When MoNbCN [R3m] (at 12 GPa) is calculated with MS2, the electronic DOS in a window of about ±0.2 eV centered on the Fermi energy is 0.374 states/eV per atom and the average band velocity magnitude at EF is 5.412 10⁵ m/s.

We ran PET-MAD-S 1.6 (machine-learned potential) on Si2GeO6 [C222] (+2% biaxial strain in the (010) plane) and found that its volume per atom is 14.7 Å³ per atom.

We ran GGA-PBE on PtTe [Fm3̄m] (remark: doubtful: it includes the strain energy of another functional's geometry) and found that its ΔE relative to R3̄m is 159.3 meV per atom.

We ran MACE-MPA-0 (machine-learned potential) on beta-Li2SO4 [P21/c] (-0.75% uniaxial strain along [010]) and found that its volume per atom is 12.4 Å³ per atom. In experiments on unstrained Li2SO4 (P21/c), the volume is 11.70 Å³/atom (diffraction).

We ran revPBE on PbCaO2 [Pmma] (remark: without LO-TO splitting) and found that its ω_max(Γ) is 274 1/cm.

We ran Tersoff (force field) on ordered Ge₀.₇₅Si₀.₂₅ [R3m] (remark: without LO-TO splitting) and found that its ω_max(Γ) is 427 1/cm.

We ran GGA-PBE on SiS₂ [C2] (remark: doubtful: it includes the strain energy of another functional's geometry) and found that its formation energy from the elements is -0.48 eV/atom. When SiS2 (Ibam) is measured, the formation enthalpy is -250.6 kJ/mol, or -0.8658 eV/atom (298 K).

When RuCoSi4 [R-3m] is calculated with PET-OMat-S (machine-learned potential), the elastic tensor component C44 is 67.81 GPa, the VRH Poisson's ratio is 0.371, the longitudinal sound speed in the polycrystalline material is 6.379 km/s, the speed of sound (shear waves, polycrystal) is 2.888 km/s and the Debye temperature from elastic constants is 401.7 K.

We ran r²SCAN on SnZrO₃ [R3m] and found that its volume per atom is 14.7 Å³ per atom.

We ran revPBE on CrTaC₂ [P4/mmm] and found that its elastic tensor component C12 is 167.9 GPa, its elastic tensor component C13 is 97.57 GPa, its elastic tensor component C33 is 597.6 GPa, its elastic tensor component C44 is 143.7 GPa and its maximum local spin moment is 2.045 μ_B.

We ran PET-MAD-S 1.6 (machine-learned potential) on vacancy-ordered double perovskite Cs₂SnCl₆ [Fm3̄m] (ε_biax = -0.75% in the (001) plane) and found that its E_strained − E_unstrained is 0.281 meV per atom and its half-trace of the in-plane stress tensor (compression negative) is -0.160 GPa.

When Mo₃Fe₃GaGe [Pm] is calculated with GGA-PBE, the density ρ is 8.897 g/cm3, the avg. NN distance rNN is 2.598 angstrom, the lattice constant a is 5.354 angstrom, the unit cell dimension b is 4.398 angstrom, the cell length c is 5.417 angstrom and the angle between the a and c axes of the conventional cell is 119.0 deg.